Simulation summary

When Mo6InAs in Pm-3 is calculated with LDA, the electronic density of states near the Fermi level (within about 0.4 eV) is 0.517 states/eV per atom. When LuTlSe$_2$ in R$\bar{3}$m, rhombohedral is calculated with r2SCAN, the a is 4.083 Å and the c lattice constant is 23.28 Å. Experimentally, it has a = 4.11, c = 23.22 Å (α-NaFeO2 type). When a neutral Hg vacancy in HgSiN2 in R3m (28-atom cell) is calculated with PBEsol (remark: doubtful), the electronic density of states near the Fermi level (within about 0.4 eV) is 0.266 states/eV per atom. We ran rev-vdW-DF2 on Be2Br3Cl in Cm and found that its E$_f$ is -1.3 eV/atom. We ran r2SCAN on a substitutional N impurity at the C site (site 3 of 10) in TiSiC$_2$ in Cm, monoclinic (1 in every 20 substituted) (remark: doubtful) and found that its net magnetic moment of the simulation cell (spin only) is 0.439 μB and its maximum local spin moment is 0.069 μB. When the (010) surface of ordered Hf$_{0.5}$Ti$_{0.5}$Si in P2$_1$/m, monoclinic (5.5 Å thick film) is calculated with PBE (remark: doubtful: it includes the strain energy of another functional's geometry), the surface energy γ is 1.9 J/m^2. We ran PBE on the (001) surface of FeSi-type AuBe (9.3 Å thick film) and found that its work function is 4.9 eV. When SnGeSi10 in Cm is calculated with PET-OMAD-S (machine-learned potential), the shear modulus (VRH average) is 44.08 GPa, the VRH Young's modulus is 111.8 GPa, the max. Γ phonon freq. (computed cell) is 495.6 cm⁻¹, the E$_{mix}$ (ref. GeSi$_5$ and SnSi$_5$, both Imm2) is 4.534 meV/atom, the Poisson's ratio (Hill) is 0.268 and the empirically estimated Vickers hardness is 6.657 GPa. When rock-salt SnC is calculated with PBEsol, the a is 4.734 Å, the density ρ is 8.182 g/cm3, the average nearest-neighbor distance ⟨d$_{NN}$⟩ is 2.367 Å and the minimum atomic pair distance r$_{min}$ is 2.367 Å. When the (0001) surface of beta-Si3N4 in P63/m (7.3 Å film) is calculated with vdW-DF-cx, the E$_{vac}$ − E$_{VBM}$ is 5.8 eV. We ran PBEsol on a substitutional Te impurity at the Sb site (next to 4 In) in ordered In$_{0.5}$Ga$_{0.5}$Sb in R3m, rhombohedral (doped with 6.25% tellurium) (remark: doubtful) and found that its electronic density of states near the Fermi level (within about 0.4 eV) is 0.113 states/eV per atom. We ran PBEsol on In3Al3Ga2As8 in Pm (remark: doubtful: it includes the strain energy of another functional's geometry) and found that its E$_{mix}$ (ref. In$_3$Ga$_5$As$_8$ and In$_3$Al$_5$As$_8$, both Amm2) is 0.415 meV/atom. We ran PBEsol on neutral antisite Sr on the Al sublattice (5-fold site) in SrGa$_2$Al$_2$ in Imm2, orthorhombic (25-atom host supercell) and found that its mean outward relaxation of the nearest neighbours around the defect is 0.379 Å and its maximum displacement of a host atom from its unrelaxed position is 0.583 Å. When thortveitite-type Cd$_2$As$_2$O$_7$ in C2/m, monoclinic is calculated with PBEsol, the a is 7.005 Å, the cell length b is 9.091 Å, the c lattice constant is 4.912 Å, the density ρ is 5.274 g/cm3, the average nearest-neighbor distance ⟨d$_{NN}$⟩ is 1.807 Å and the lattice angle β of the conventional cell is 101.6 deg. Experiment gives it a = 6.945, b = 9.037, c = 4.853 Å (X-ray diffraction, on the paper's own axes). When MgZn2Se3 in P3m1 is calculated with r2SCAN, the a is 4.066 Å, the c lattice constant is 9.989 Å, the density ρ is 4.550 g/cm3, the average nearest-neighbor distance ⟨d$_{NN}$⟩ is 2.469 Å and the minimum atomic pair distance r$_{min}$ is 2.452 Å. When InAlN2 in P3m1 is calculated with PBE, the calculated bandgap energy is 1.0 eV. Experiment gives Al0.5In0.5N (alloy, wurtzite, P63mc) an optical gap of 2.56 eV (film, sputtered on sapphire, degenerate n-type 10^20-10^21 cm-3, Burstein-Moss shifted).